First-principles data

KLaHf2O6 (space group C2/m)
functional: MACE-MPA-0 (machine-learned potential)
volume: 19.1 Å³/atom

Ge11C (space group P3m1)
functional: LDA
volume: 20.6 Å³/atom

CaPbTe2 (space group #123), +1.6% (001) biaxial strain
functional: PBE
volume: 35.2 Å³/atom

ordered In0.2Ga0.8N (space group #82)
functional: PBEsol
volume: 12.1 Å³/atom

O6ScSr2Ta (space group #15), +0.5% (001) biaxial strain
functional: MACE-MPA-0 (machine-learned potential)
volume: 13.6 Å³/atom

HfN3Zr2 (space group #65)
functional: PET-OMat-S (machine-learned potential)
volume: 12.0 Å³/atom

CdPbSe2 (space group #160)
functional: PET-MAD-S 1.6 (machine-learned potential)
volume: 33.7 Å³/atom

Mn3OF5 (space group P-1), +3% biaxial strain in the (001) plane
functional: PBEsol
remark: not the ground state
volume: 12.5 Å³/atom

Ba2Mn2OSb2 (space group #194), uniaxial [0001] strain of -0.5%
functional: PBE
volume: 27.9 Å³/atom
experimental value: unstrained Ba2Mn2OSb2 (P63/mmc): volume 27.50 Å³/atom (diffraction)

ordered TiSi0.5Ge0.5 (space group #12)
functional: PBEsol
volume: 14.9 Å³/atom

PbNbO3 (space group Pm-3m)
functional: rSCAN
volume: 13.3 Å³/atom

Al4NP2Sb (space group #25)
functional: PBE
volume: 19.3 Å³/atom

CNNbTa (space group #25)
functional: PBE
volume: 11.2 Å³/atom

cubic sodium tetraselenophosphate (space group #217)
functional: PBE
volume: 25.2 Å³/atom

ordered Cd0.5Hg0.5S0.5Te0.5 (space group #25)
functional: PET-MAD-S 1.6 (machine-learned potential)
volume: 30.4 Å³/atom

AuGa2 (space group Fm-3m)
functional: r2SCAN+D3(BJ)
volume: 18.6 Å³/atom
experimental value: volume 18.57 Å³/atom (diffraction)

FeSeTe (space group #31), uniaxial [010] strain of +1.5%
functional: PBEsol
volume: 18.3 Å³/atom

InAlN2 (space group P3m1)
functional: optB88-vdW
volume: 13.4 Å³/atom

Cu2InO4Sc (space group #12)
functional: MACE-MPA-0 (machine-learned potential)
volume: 13.8 Å³/atom

ordered Cd0.125Zn0.875Te (space group #160), -1% (0001) biaxial strain
functional: bond-order (force field)
volume: 27.8 Å³/atom

FeNi3Pd3Ti (space group #115)
functional: PBEsol
volume: 12.7 Å³/atom

PtSi2Zr (space group #31), +3% (001) biaxial strain
functional: MACE-MPA-0 (machine-learned potential)
volume: 16.2 Å³/atom

ordered Mg0.5Zn0.5Se (space group #156)
functional: rSCAN
volume: 24.4 Å³/atom

PbTiO2Se (space group Pmm2)
functional: PBEsol
volume: 17.5 Å³/atom

CNNbW (space group #156), +1.2% (0001) biaxial strain
functional: PET-OMAD-S (machine-learned potential)
volume: 10.8 Å³/atom

Ba3HfSn2O9 (space group P4/mmm), -1% biaxial strain in the (001) plane
functional: optB88-vdW
volume: 14.6 Å³/atom

ordered Sn0.5Ge0.5S0.5Se1.5 (space group #156), uniaxial [1-100] strain of +2%
functional: PBE+D3(BJ)
volume: 23.3 Å³/atom

Fe9NiPdPt (space group #38), -4.5% (100) biaxial strain
functional: PBEsol
volume: 11.6 Å³/atom

Al2As3In (space group #44)
functional: PBE
volume: 25.5 Å³/atom

InNaO (space group #123), +2.4% (001) biaxial strain
functional: LDA
volume: 16.5 Å³/atom

ZnGeN2 (space group P21/c)
functional: MACE-MPA-0 (machine-learned potential)
volume: 12.4 Å³/atom
experimental value: ZnGeN2 (Pna21): volume 11.40 Å³/atom (diffraction)

CdI2-type platinum diselenide, -1% (0001) biaxial strain
functional: PBE+D3(BJ)
volume: 19.6 Å³/atom
experimental value: unstrained PtSe2 (P-3m1): volume 20.18 Å³/atom (diffraction)